{"compound": "Ta2LiKO6", "space_group": "R32, no. 155", "method": "SevenNet-l3i5 (machine-learned potential)", "enthalpy of formation [eV per atom]": -2.62}
{"compound": "In4GeO8", "space_group": "C2/m, no. 12", "method": "DFT (PBEsol)", "D_calc [g cm⁻³]": 6.353, "mean nearest-neighbour distance [Å]": 2.009, "length of lattice vector a [Å]": 12.89, "b [Å]": 3.237, "c lattice constant [Å]": 10.19, "conventional unit cell angle β [deg]": 125.8}
{"compound": "LiZnP", "space_group": "F-43m", "method": "CHGNet 0.3.0 (machine-learned potential)", "mean atomic volume [Å³/atom]": 15.7, "lab value": "volume 16.08 Å³/atom (diffraction)"}
{"compound": "VZrC2", "space_group": "P4/mmm, no. 123", "method": "DFT (PBEsol)", "calculated energy band gap [eV]": 0.00}
{"compound": "NbCrTe4", "space_group": "Cmmm, no. 65", "method": "DFT (PBE)", "remark": "doubtful: it includes the strain energy of another functional's geometry", "enthalpy of formation [eV per atom]": -0.13}
{"compound": "TiGe2TaO6", "space_group": "Fm-3m", "system": "at 8 GPa", "method": "SevenNet-l3i5 (machine-learned potential)", "mean atomic volume [Å³/atom]": 11.9}
{"compound": "ZnSnO2", "space_group": "P4mm, no. 99", "method": "PBE+D3(BJ)", "enthalpy of formation [eV per atom]": -1.15}
{"compound": "M-type TaLuO4", "space_group": "C2/c, no. 15", "system": "-1.5% biaxial strain in the (010) plane, other dimensions held", "method": "DFT (PBE)", "E_strain [meV per atom]": 8.221, "mean in-plane normal stress in the tension-positive convention [GPa]": -7.128}
{"compound": "InGaAlP3", "space_group": "P3m1", "method": "DFT (PBE)", "calculated E_g^dir [eV]": 1.171}
{"compound": "GeSc2Se2Te2", "space_group": "I-4m2", "method": "PET-OMAD-S (machine-learned potential)", "lowest zone-center optical phonon frequency (negative if imaginary) [cm-1]": -63.33}
{"compound": "SnSiGe2", "space_group": "R3m, no. 160", "system": "+1% biaxial strain in the (0001) plane", "method": "DFT-LDA", "N(E) within ~0.2 eV of E_F [states/eV per atom]": 0.031, "E_strain [meV per atom]": 2.281, "mean in-plane normal stress in the tension-positive convention [GPa]": 1.499}
{"compound": "rock-salt CsI", "system": "-3% biaxial strain in the (001) plane", "method": "PBE+D3(BJ)", "lowest zone-center optical phonon frequency (negative if imaginary) [cm-1]": 58.76}
{"compound": "CeTh2O6", "space_group": "Immm, no. 71", "system": "+0.8% uniaxial strain along [001]", "method": "DFT (PBEsol)", "mean atomic volume [Å³/atom]": 14.0}
{"compound": "Ge3As4", "space_group": "I-43d, no. 220", "system": "+1.6% biaxial strain in the (001) plane", "method": "DFT (PBEsol)", "E_strain [meV per atom]": -0.061, "mean in-plane normal stress in the tension-positive convention [GPa]": 0.018}
{"compound": "anatase HfO2", "method": "vdW-DF", "remark": "without LO-TO splitting", "highest-frequency Γ mode without LO–TO splitting [cm-1]": 638, "lab value": "HfO2 (P21/c): highest zone-centre phonon 773 cm⁻¹ (Raman scattering)"}
{"compound": "MgCdTe2", "space_group": "P-4m2", "method": "r²SCAN+rVV10", "enthalpy of formation [eV per atom]": -0.77}
{"compound": "Pb2SbTaO6", "space_group": "Amm2, no. 38", "method": "DFT (PBEsol)", "calculated energy band gap [eV]": 0.48}
{"compound": "HfSSe", "system": "atomically thin sheet", "method": "HSE06 hybrid DFT", "calculated E_g^dir [eV]": 1.526}
{"compound": "AsVSe4", "space_group": "P-6m2, no. 187", "method": "MACE-MPA-0 (machine-learned potential)", "remark": "doubtful: it includes the strain energy of another functional's geometry", "enthalpy of formation [eV per atom]": -0.21}
{"compound": "rock-salt PbTe", "system": "+2% uniaxial strain along [001], other dimensions held", "method": "optB88-vdW", "E_strain [meV per atom]": 4.212, "uniaxial stress (tension positive) [GPa]": 1.751}
{"compound": "Co3NiSiPb", "space_group": "P3m1, no. 156", "system": "-1.5% uniaxial strain along [0001]", "method": "r²SCAN+rVV10", "magnetic moment per atom [μB per atom]": 0.61}
{"compound": "MgHgZnTe3", "space_group": "P3m1", "method": "GW (G0W0 from PBE)", "calculated energy band gap [eV]": 0.84}
{"compound": "HfTi2VO8", "space_group": "Cmmm", "system": "+1.6% biaxial strain in the (010) plane, other dimensions held", "method": "DFT-LDA", "magnetic moment per atom [μB per atom]": 0.08}
{"compound": "Na2LiClBr2", "space_group": "P3m1", "method": "GLLB-SC", "calculated E_g^dir [eV]": 7.966}